{"compound": "AgZn2InTe4", "space_group": "I-4", "method": "DFT-HSE06", "calculated bandgap [eV]": 1.3}
{"compound": "Bi2O2Se", "space_group": "I4/mmm", "method": "DFT-r2SCAN", "electronic part of the relative permittivity at the r²SCAN level": 10.90, "experiment": "electronic permittivity 13.3 (single crystal, in the basal plane, infrared reflectivity fit)"}
{"compound": "AlIn2Sb3", "space_group": "I-4m2", "system": "nitrogen interstitial defect", "method": "the study of a defect (r²SCAN+rVV10, against HSE06's band edges, with one trapped carrier's self-interaction removed)", "energy of formation of the defect with the Fermi energy at the gap centre, in the growth limit that favours it [eV]": 3.99, "energy to form the interstitial from its elemental reservoir at a mid-gap Fermi level [eV]": 1.12}
{"compound": "(101) TlHf3 surface", "space_group": "I4/mmm", "method": "DFT-r2SCAN", "work function Φ [eV]": 4.2}